{"formula": "tetragonal ordered Ba1.5Sr0.5InTaO6", "sg": "I4mm", "xc": "GGA-PBE", "V/N [Å^3/atom]": 14.7}
{"formula": "TiHfCN", "sg": "R3m", "case": "P substituting for C, 1 in 7", "xc": "LDA", "DOS within ~0.4 eV of EF [states/eV per atom]": 0.309}
{"formula": "HgSO4", "sg": "Pmn21", "case": "sheet, 2 layers", "xc": "HSE06@PBE", "theoretical minimum direct band gap [eV]": 3.949}
{"formula": "cubic ordered Cs0.25Rb0.75H", "sg": "Pm-3m", "xc": "GGA-PBEsol", "V/N [Å^3/atom]": 27.4}
{"formula": "dhcp cobalt metal(10-10)", "sg": "P6_3/mmc", "case": "film thickness 8.6 Å", "xc": "LDA", "remark": "doubtful: it includes the strain energy of another functional's geometry", "specific surface energy [J/m²]": 2.88, "measured": "Co (Fm-3m): mean surface energy 2.282 J/m² (high temperature, near melting point)"}
{"formula": "hcp aluminium(11-20)", "sg": "P6_3/mmc", "case": "film thickness 7.1 Å", "xc": "LDA", "specific surface energy [J/m²]": 1.15, "measured": "Al (Fm-3m): mean surface energy 1.14 J/m² (at 23-32% of melting temperature, possibly oxidized surface, void annealing)"}
{"formula": "BaSnF4 (barium tin tetrafluoride)", "case": "neutral tin vacancy defect in a sheet, supercell of 24 atoms", "xc": "PBE+D3", "theoretical largest eigenvalue gap in the neighborhood of the Fermi level [eV]": 2.796, "theoretical energy of the lowest unoccupied state relative to the highest occupied state [eV]": 1.407}
{"formula": "tetragonal TiRhCoAl", "sg": "P4mm", "xc": "PET-OMat-S (machine-learned potential)", "V/N [Å^3/atom]": 13.5}
{"formula": "hexagonal Hg3AsSe3SI", "sg": "P6_3mc", "case": "sheet, 1L nanosheet", "xc": "PET-OMat-S+D3(BJ) (machine-learned potential)", "formation energy [eV per atom]": -0.09}
{"formula": "Sb4Se3Te3", "sg": "C2/m", "case": "(010) surface, 6.2 Å film", "xc": "LDA", "WF [eV]": 4.98}
{"formula": "karrooite (magnesium dititanate)", "case": "(001) slab, film thickness 10.1 Å", "xc": "WC", "ionization potential (IP) [eV]": 6.18}
{"formula": "tetragonal ordered Al0.5In0.5", "sg": "P4/mmm", "xc": "GGA-PBE", "V/N [Å^3/atom]": 22.2}
{"formula": "rhombohedral ordered InTe0.5Se0.5", "sg": "R3m", "xc": "PBEsol+D3(BJ)", "remark": "doubtful: the gap is so narrow that the bands may be inverted", "harmonic mean of the directional hole effective masses [m0]": 0.145}
{"formula": "wolframite nickel(II) tungstate(001)", "case": "film thickness 9.7 Å", "xc": "LDA", "maximum spin magnetic moment on a single atom [Bohr magnetons]": 1.471}
{"formula": "Pd", "sg": "Fm-3m", "xc": "GGA-PBE", "V/N [Å^3/atom]": 15.3, "measured": "volume 14.71 Å³/atom (diffraction)"}
{"formula": "ZrSnS4", "sg": "P2/m", "case": "sheet, 2 layers", "xc": "GGA-PBEsol", "EA [eV]": 6.52}